Calculations on tetragonal CuAg3Zn4 intermetallic (P4/mmm) with HISS+SOC yield a theoretical band gap of 0.00 eV.

With DFT-HSE06, we obtain for rhombohedral C2InKO6 (R-3) a theoretical band gap of 5.37 eV.

With TM, we obtain for titanium dioxide(B) (uniaxial strain ∥ [010]: +1%, transverse dimensions constant) a theoretical band gap of 2.78 eV. In the lab, TiO2 (TiO2 (B), C2/m) shows a band gap of 3.0 eV (n-type).

With DFT-HSE06, we obtain for tetragonal silver mercury aluminum telluride (AgHg2AlTe4) (I-42m) a theoretical band gap of 0.92 eV.

Calculations on trigonal indium telluride (In2Te) (P-3m1) with r2SCAN-L yield a theoretical band gap of 0.00 eV.

Calculations on cubic Ge3P4 (P-43m) with DFT-HSE06 yield a theoretical band gap of 0.81 eV.

Calculations on monoclinic CdSSe5Zn5 (Pm) (using the MgZn5SSe5 cell parameters) with DFT-r2SCAN yield a theoretical band gap of 1.76 eV.

With DFT-HSE06, we obtain for half-Heusler GeHfPt (+0.8% isotropic strain within the (111) plane) a theoretical band gap of 1.41 eV.

Calculations on trigonal NiCuPb2 intermetallic (P-3m1) (using the NiCuSb2 cell parameters) with GAM yield a theoretical band gap of 0.00 eV.

Calculations on rhombohedral magnesium titanium nitride (MgTiN2) (R-3m) (external pressure of 3 GPa) with DFT-HSE06 yield a theoretical band gap of 1.29 eV.

Calculations on orthorhombic silicon carbide (Imm2) (+3% biaxial (001) strain at constant perpendicular cell length) with SCAN0 yield a theoretical band gap of 1.90 eV. In the lab, unstrained SiC (6H, P63mc) shows a band gap of 3.0 eV (indirect).

With DFT-r2SCAN, we obtain for hexagonal barium calcium arsenide (BaCaAs2) (P-6m2) a theoretical band gap of 0.22 eV.

With DD-RSH-CAM, we obtain for triclinic rubidium gallium fluoride (RbGaF3) (P-1) a theoretical band gap of 9.06 eV.

With OFR2, we obtain for 1T-silicon ditelluride (P-3m1) a theoretical band gap of 0.00 eV.

With RS-DDH, we obtain for TiSi5C6 (P3m1) a theoretical band gap of 1.64 eV.

Calculations on η-Mn3N2 (I4/mmm) (+3% biaxial strain in the (001) plane, other dimensions held) with DFT-HSE06 yield a theoretical band gap of 0.00 eV.

With DFT-HSE06, we obtain for 2H-tungsten ditelluride a theoretical band gap of 1.25 eV. Measurements on WTe2 (1T' monolayer, Pmn21) find a band gap of 0.06 eV (monolayer, film, doped, ARPES).

Calculations on tetragonal scandium arsenide (Sc2As) (P4/nmm) with DFT-HSE06 yield a theoretical band gap of 0.00 eV.

With optB88-vdW, we obtain for tetragonal ruthenium dioxide (P42/mnm) (+3% isotropic strain within the (110) plane) a theoretical band gap of 0.00 eV. Experiment gives unstrained RuO2 (rutile, P42/mnm) a band gap of 0 eV (metallic, no gap).

With DFT (LDA), we obtain for CsCl-type cesium iodide (Pm-3m) a theoretical band gap of 3.80 eV. In the lab, it shows a band gap of 6.4 eV (B2 (CsCl type), at zero pressure).

With DFT-HSE06, we obtain for monoclinic HfZr3Al4 intermetallic (Cm) a theoretical band gap of 0.00 eV.

With DFT-HSE06, we obtain for V3RuN (Pm-3m) a theoretical band gap of 0.00 eV.

Calculations on tetragonal iron antimonide (Fe2Sb) (P4/nmm) with DFT-PBEsol yield a theoretical band gap of 0.00 eV.

With AM05, we obtain for monoclinic yttrium zirconium titanium nitride (Y3Zr2TiN6) (C2/m) a theoretical band gap of 0.00 eV.

With r2SCANh, we obtain for tetragonal Al8As7Sb (P-4m2) a theoretical band gap of 1.87 eV.

With TASK, we obtain for GaAl2P2Sb (Imm2) a theoretical band gap of 1.57 eV.

Calculations on BeZnSn2As4 (I-4) with DFT-r2SCAN yield a theoretical band gap of 0.80 eV.

Calculations on monoclinic GaInS2Se (Cm) (+1.5% isotropic strain within the (001) plane) with DD-RSH-CAM yield a theoretical band gap of 1.82 eV.

Calculations on orthorhombic barium vanadium nitride (BaVN3) (Cmcm) (external pressure of 4 GPa) with DFT-HSE06 (remark: doubtful) yield a theoretical band gap of 0.36 eV.

With HSEsol, we obtain for L12 Pd3Sn (Pm-3m) a theoretical band gap of 0.00 eV.

With DFT-HSE06, we obtain for Ge3SeTe2 (P3m1) a theoretical band gap of 0.75 eV.

With DFT-r2SCAN, we obtain for orthorhombic O4SiSn (P2221) a theoretical band gap of 3.54 eV.